First-principles data

At the r2SCAN meta-GGA level, monoclinic Sc4CaO6 (C2/m) shows a formation energy per atom of -3.39 eV atom⁻¹. At the r2SCAN+rVV10 level, Al2Ge2O7 (C2/c) shows a volume per atom of 11.3 Å³ per atom. In the lab, Al2Ge2O7 (C2/c) shows a volume of 11.39 Å³/atom (diffraction). At the Meep, on r2SCAN level, Ta2GaC MAX phase (P63/mmc) shows a wire-grid PER at 365 nm of 37.3 dB and a TM transmittance of the wire-grid polarizer at 365 nm of 64 %. According to Boltzmann equation in r2SCAN+rVV10, AgGaSnSe4 (I-4) has a r2SCAN BTE coherent share of κ_lat at 300 K of 2.80 %, a highest-to-lowest directional ratio of lattice thermal conductivity κ_l at 300 K obtained by solving the BTE with r2SCAN force constants of 1.12, a smallest principal value of the lattice thermal conductivity tensor at 300 K from the Boltzmann transport equation with r²SCAN of 2.03 W m-1 K-1, an average phonon broadening relative to mode frequency at 300 K from the BTE with the r2SCAN functional of 1.97 % and a mean κ_lat at T = 300 K obtained by solving the phonon Boltzmann equation with r2SCAN force constants of 2.12 W m-1 K-1. At the r2SCAN meta-GGA level, rhombohedral CrTm3O6 (R-3) shows a phonon MFP at 50% of cumulative κ_L at 300 K from the Boltzmann transport equation with r2SCAN of 181.9 nm and a fractional four-phonon contribution to the inverse lifetime of heat-carrying phonons at 300 K from Boltzmann transport theory at the r2SCAN level of 2.1 %. According to strained cells' levels (r2SCAN, without spin-orbit coupling), tetragonal Si2BP (I-42d) has an electron DP constant of 3.1 eV. At the r2SCAN meta-GGA level, rock salt CaO (Fm-3m) (remark: without LO-TO splitting) shows a top zone-centre optical mode of 284 cm^-1. In the lab, it shows a highest zone-centre phonon of 295 cm⁻¹ (infrared dielectric response). According to r2SCAN meta-GGA, the (1 1 0) surface plane of monoclinic ZnAg2GeTeS3 (Cm) has a specific surface energy of 0.37 J/m^2. At the r2SCAN meta-GGA level, rock salt BeTe shows a mass per unit volume of 5.86 g/cm³, a formation energy with respect to competing phases of 590 meV per atom, a cohesive energy of 2.91 eV atom⁻¹ and a N(E_F) of 0.29 per eV per atom. Measurements on BeTe (F-43m) find a density of 5.09 g/cm³ and a cohesive energy of 661 kJ/mol (heats of formation). At the r2SCAN meta-GGA level, cation-ordered rock salt NbLi3O4 shows a mass per unit volume of 3.99 g/cm³, a formation energy with respect to competing phases of -35 meV per atom and a cohesive energy of 5.44 eV atom⁻¹. According to r2SCAN+D4, the (01-12) surface of PtB (R-3m) has an electron work function of 5.22 eV. According to r2SCAN meta-GGA, cubic Rh2HfSc (Fm-3m) has a spin polarization P of the electric current (P < 0 for minority spin) of 0.00 %, a lowest plasma frequency ω_p along any direction of 5.86 eV, a largest plasma energy ħω_p along any direction of 5.86 eV, an electron mean free path–resistivity product λρ_0 of 8.3 10⁻¹⁶ Ω m², a ρ_0λ along the optimal transport axis of 8.3 10⁻¹⁶ Ω m² and a ρλ figure of merit along the least favorable axis of 8.3 10⁻¹⁶ Ω m². According to r2SCAN meta-GGA, Ba3TiNb4O15 (Pc) has a shear modulus of 62 GPa and a Young modulus of 161 GPa. At the r2SCAN meta-GGA level, tetragonal Mg3CuO4 (I4/mcm) shows a shear modulus of 113 GPa and a Young modulus of 276 GPa. According to r2SCAN+rVV10, orthorhombic AgRuLa3 (Pnma) has a formation energy per atom of -0.28 eV atom⁻¹. According to DFT-LDA, MgB2O4 (C2/c) (remark: without LO-TO splitting) has a top zone-centre optical mode of 1155 cm^-1. At the r2SCAN meta-GGA level, orthorhombic Na2GeO3 (Cmc21) shows a formation energy per atom of -1.95 eV atom⁻¹. At the r2SCAN meta-GGA level, orthorhombic MgBi3O7 (Pnma) shows a mass per unit volume of 8.67 g/cm³, a formation energy with respect to competing phases of 138 meV per atom, a cohesive energy of 3.89 eV atom⁻¹ and a N(E_F) of 0.37 per eV per atom. At the Boltzmann equation in the hybrid HSE06 level, monoclinic VTi2O4 (C2/m) (temperature: 300) shows a HSE06 average phonon linewidth-to-frequency ratio at 300 K of 1.0 % and a relative weight of the Wigner coherence term in κ_lat at 300 K (BTE with the HSE06 hybrid functional) of 1.42 %. At the r2SCAN meta-GGA level, the (3 0 1) surface plane of tetragonal Rh8Ru (I4/mmm) shows a specific surface energy of 2.34 J/m^2. According to r2SCAN meta-GGA, the (1 1 2) surface plane of tetragonal Al5IrHf (P4/mmm) has a specific surface energy of 1.47 J/m^2. According to r2SCAN+U, ScTiVO4 (P41) has a shear modulus of 49.8 GPa and a Young modulus of 137 GPa. At the r2SCAN meta-GGA level, the (10-11) surface of Sn3SiO8 (P3221) shows a specific surface energy of 0.58 J/m^2. According to HSE06 hybrid DFT, zinc blende MgS has a theoretical smallest valence-to-conduction band separation at the same k-point of 4.55 eV. According to Boltzmann equation in r2SCAN, Ba2V2O7 (P-1) has a r2SCAN BTE coherent share of κ_lat at 300 K of 28.90 % and a mean relative phonon linewidth at 300 K (r2SCAN) of 3.5 %. According to r2SCAN+rVV10, BaHgIn (Imm2) has a formation energy per atom of -0.64 eV atom⁻¹. At the Kwant, on bands from HSE06 with spin-orbit coupling level, monoclinic SnHfO4 (P2/c) (remark: or less) shows a peak tunnelling current density under forward bias of -6 log₁₀ of A/cm² and a tunnelling current density under 0.3 V reverse bias of -6 log₁₀ of A/cm². At the r2SCAN with the gap of HSE06, with independent particles level, trigonal Nb4Ti3Ba8O24 (P3m1) shows a k_film(532 nm) of 0.00 and a Re(ñ) of the film at 532 nm of 2.23. According to AMSET without the carriers' screening of phonons (r2SCAN's bands fitted to HSE06's, with spin-orbit coupling), orthorhombic ZnSr2S3 (Pnma) has a fraction of electron scattering due to polar phonons in the pure crystal at 600 K of 99 %, an n-type power factor anisotropy at 600 K (AMSET, best-axis peak over worst-axis value at the same doping) of 13.9, an AMSET power factor at 600 K and optimal electron doping along the most favourable axis of 5.9 μW/(cm K²), an electron conductivity σ_n at 600 K (10¹⁹ electrons/cm³, AMSET) of 17 S/cm and an electron mobility at n = 10¹⁹ cm⁻³ and 600 K (AMSET) of 11 cm² V⁻¹ s⁻¹. According to r2SCAN meta-GGA, η-Ni2Ti4O has a largest atomic magnetic moment of 0.46 Bohr magnetons, a volume magnetization μ_0M of 0.40 T, an absolute DOS spin polarization at E_F of 43 % and a lowest energy among non-FM spin configurations, referenced to FM of 7 meV per magnetic atom. At the r2SCAN meta-GGA level, the (0 1 0) surface plane of triclinic In2Zn3CdAg2S8 (P1) shows a specific surface energy of 0.44 J/m^2. At the Meep, on r2SCAN level, SrIr4B4 (P42/n) shows a wire-grid PER at 248 nm of 31.4 dB and a TM transmittance of the wire-grid polarizer at 248 nm of 44 %.